Simulation summary

rVV10 predicts that Ga₂Al₂Te₃S₃ (space group Cm) has a bulk modulus K of 34 GPa.

HSE06 gives VNbSiGe (space group Pmm2) a bulk modulus K of 175 GPa.

rVV10 gives SnTa2S4Se2 (space group C2/m) a bulk modulus K of 40 GPa.

PET-MAD-S 1.6 (machine-learned potential) gives Cs₂RbRhCl₆ (space group Fm3̄m) a bulk modulus K of 20 GPa.

SevenNet-0 (machine-learned potential) predicts that Ti₂NbSb (space group Ama2) has a bulk modulus K of 136 GPa.

HSE06+D3(BJ) predicts that SnPtS₃Te (space group P3m1) has a bulk modulus K of 50 GPa.

PBEsol predicts that CdIn2PbAs4 (space group I-42m) has a bulk modulus K of 52 GPa.

PBEsol predicts that La₂TeSeO₆F₂ (space group P1) has a bulk modulus K of 28 GPa.

PBEsol gives yttrium orthovanadate (space group I4₁/amd) a bulk modulus K of 138 GPa. As measured, YVO4 (I41/amd) has a bulk modulus of 138 GPa.

PBEsol gives ordered Cs₀.₄Li₀.₆H (space group C2/m) a bulk modulus K of 18 GPa.

PET-OMAD-S (machine-learned potential) gives Cd2Hg2ZnS5 (space group R3m) a bulk modulus K of 61 GPa.

PBEsol gives In3Ga2Al2P7 (space group R3m) a bulk modulus K of 76 GPa.

SevenNet-l3i5+D3(BJ) (machine-learned potential) predicts that lithium hexafluoroniobate (space group Fm3̄m) has a bulk modulus K of 33 GPa.

PBEsol gives Ti₆Mn₃Al₂Tl (space group Cmmm) a bulk modulus K of 148 GPa.

PET-OMat-S (machine-learned potential) gives Al₃P₂N (space group I4̄m2) a bulk modulus K of 105 GPa.

PBEsol predicts that YSc₅Se₃S₃ (space group Cm) has a bulk modulus K of 98 GPa.

PET-OMAD-S+D3(BJ) (machine-learned potential) gives InGaTeS₂ (space group Cmc2₁) a bulk modulus K of 41 GPa.

SevenNet-l3i5 (machine-learned potential) gives BaSrICl₃ (space group R3m) a bulk modulus K of 16 GPa.

r2SCAN predicts that hcp manganese (space group P6₃/mmc) has a bulk modulus K of 310 GPa. When Mn (α, I-43m) is measured, the bulk modulus is 120 GPa.

HSE06 gives LaPt₄Pd (space group F4̄3m) a bulk modulus K of 176 GPa.

BEEF-vdW predicts that SiBiSe₃ (space group R3̄) has a bulk modulus K of 18 GPa.

MACE-MPA-0 (machine-learned potential) predicts that LaPdNiP₂ (space group I4̄m2) has a bulk modulus K of 131 GPa.

MACE-MPA-0 (machine-learned potential) predicts that WTaNbRu₃ (space group P4mm) has a bulk modulus K of 205 GPa.

HSE06 predicts that BaMgC₂O₆ (space group R3̄) has a bulk modulus K of 77 GPa. Experiment gives BaMgC2O6 (R-3c) a bulk modulus of 66.2 GPa (single crystal, single-crystal X-ray diffraction in a diamond-anvil cell).